Simulation summary

1. copper(I) selenide (P-1): HSE06 calculated minimum direct band gap 0.67 eV [experimental value: Cu2Se (α, Fm-3m): band gap 1.25 eV]
2. YBiTe3 (R-3): HSE06 calculated minimum direct band gap 1.56 eV, calculated electronic band gap E_g with SOC included 0.71 eV
3. Cu2SiSe3 (Cc): HSE06 calculated minimum direct band gap 1.40 eV, calculated electronic band gap E_g with SOC included 1.36 eV
4. NaDyTe2 (R-3m): HSE06 (remark: 4f levels left out) calculated minimum direct band gap 2.98 eV, calculated electronic band gap E_g with SOC included 1.46 eV
5. Mg5Zn4O9 (Cmc21): HSE06 calculated minimum direct band gap 3.86 eV
6. Hg4SeS3 (Pmn21): HSE06 calculated minimum direct band gap 0.30 eV
7. CaInB3O7 (Cmme): HSE06 calculated minimum direct band gap 6.10 eV, density ρ 4.39 g/cm3, formation energy with respect to competing phases 73 meV per atom
8. CdBe4Te5 (I-4): HSE06 calculated minimum direct band gap 3.32 eV, calculated electronic band gap E_g with SOC included 2.57 eV
9. Ga3AlO6 (Cm): HSE06 calculated minimum direct band gap 4.65 eV [experimental value: Al0.5Ga1.5O3 (alloy, monoclinic beta, C2/m): band gap 5.15 eV (film, XPS energy loss onset)]
10. BaLu2S4 (Cmcm): HSE06 calculated minimum direct band gap 2.49 eV, calculated electronic band gap E_g with SOC included 2.16 eV
11. Cu2NiTcO4 (P-1): r²SCAN+U calculated minimum direct band gap 1.14 eV
12. SrMnSeO6 (P312): r²SCAN+U calculated minimum direct band gap 2.94 eV, calculated electronic band gap E_g with SOC included 2.89 eV